Mn₃Cd₃O₈ (space group #12) by DFT (PBEsol) => formation energy -1.45 eV per atom
AgCuI₂ (space group #156) by DFT (PBEsol) => calculated direct gap Eg,dir 1.008 eV
ThCr2Si2-type BaNi₂As₂, uniaxial strain ε = +3% along [001] by DFT (PBEsol) (remark: doubtful) => length of lattice vector a 4.000 Å; vs experiment: unstrained BaNi2As2 (I4/mmm): a = 4.144, c = 11.656 Å (single crystal, 250 K, single-crystal X-ray diffraction)
In₂GaP₃ (space group #44) by DFT-LDA => formation energy -0.27 eV per atom
RuFe₃Si₄ (space group #146) by DFT (PBEsol) (remark: doubtful: the gap is so narrow that the bands may be crossed or inverted) => calculated electronic band gap 0.10 eV
Zr₄MoC₅ (space group #166), uniaxial strain ε = +1.6% along [0001] by DFT (PBEsol) => electronic density of states near the Fermi level (within about 0.2 eV) 0.242 states/eV per atom, E_strained − E_unstrained 3.549 meV/atom, uniaxial stress σ (positive in tension) 6.134 GPa
Hf₃ZrO₈ (space group #1) by DFT (PBE) => formation energy -3.42 eV per atom
Al2PAs (space group P-4m2) by DFT-LDA => calculated direct gap Eg,dir 1.433 eV
TaTi₃Si₄ (space group #47), under 1.5 GPa by r2SCAN meta-GGA => largest Ta–ligand distance in the first coordination shell 2.881 Å, ΔV/V0 -1.047 %
B20 RuGe (space group #198), (001) biaxial strain, ε = -0.75% by DFT (PBEsol) => calculated density 10.31 g/cm3, average distance from each atom to its closest neighbor 2.444 Å, shortest Ge nearest-neighbour distance 2.444 Å, largest Ge–ligand distance in the first coordination shell 3.009 Å, strain perpendicular to the (001) plane 0.893 %
TbCoGa5 (space group P4/mmm) by DFT (PBE) => length of lattice vector a 4.236 Å, c-axis length 6.800 Å, calculated density 7.708 g/cm3, average distance from each atom to its closest neighbor 2.626 Å, shortest Co nearest-neighbour distance 2.482 Å, largest Co–ligand distance in the first coordination shell 2.482 Å; vs experiment: a = 4.217, c = 6.809 Å (HoCoGa5 type)
AuNiSn₂ (space group #187), (0001) biaxial strain, ε = -2.4% by AM05 => mean atomic volume 19.1 Å^3/atom
anatase titanium(IV) oxide (space group #141), uniaxial strain ε = -1% along [001] by rigid-ion Morse (force field) (remark: without LO-TO splitting) => ω_max(Γ) 773 1/cm; vs experiment: unstrained TiO2 (anatase, I41/amd): highest zone-centre phonon = 639 cm⁻¹ (powder, Raman)
Ti₂CSi (space group #26) by PET-OMAD-S (machine-learned potential) => formation energy -0.60 eV per atom
Cs₃KAg₂Sb₂ (space group #6), (001) biaxial strain, ε = -1.5% by DFT (PBE) => E_strained − E_unstrained 0.711 meV/atom, average in-plane stress (tensile positive) -0.172 GPa
CdZn₅S₆ (space group #156), under 1 GPa by DFT (PBEsol) => calculated electronic band gap 1.60 eV
SbBa₃N (space group #194), lattice parameters set to LiBa₃N values by HSE06 hybrid DFT => calculated electronic band gap 1.16 eV
WMo₃S₈ (space group #44), +3.6% shear deformation between [100] and [001] by PBE+D3(BJ) => mh* (harmonic average over directions) 0.706 m_e, E_strained − E_unstrained 6.387 meV/atom, shear stress 3.275 GPa
SnGe₅Se₂Te₄ (space group #8), uniaxial strain ε = -2% along [001] by DFT (PBE) => largest Sn–ligand distance in the first coordination shell 3.351 Å, average lateral strain 0.044 %
vacancy-ordered double perovskite dicesium tin hexaiodide, uniaxial strain ε = -1% along [111] by DFT (PBE) (remark: without LO-TO splitting) => ω_max(Γ) 150 1/cm
PbCd3Se4 (space group Cm), +1.2% biaxial strain in the (100) plane by DFT-LDA => E_strained − E_unstrained 1.521 meV/atom, average in-plane stress (tensile positive) 0.834 GPa
PbSiC₂ (space group #160) by HSE06@PBE => calculated electronic band gap 1.25 eV
Ga₅AlN₆ (space group #156) by r2SCAN meta-GGA => mh* (harmonic average over directions) 0.558 m_e
FePtPdNi (space group #160) by PET-OMat-S (machine-learned potential) => VRH shear modulus G 70.07 GPa, polycrystalline Young's modulus (Hill) 186.6 GPa, elastic modulus C11 298.5 GPa, elastic modulus C12 130.9 GPa, elastic modulus C13 125.5 GPa, elastic modulus C33 299.3 GPa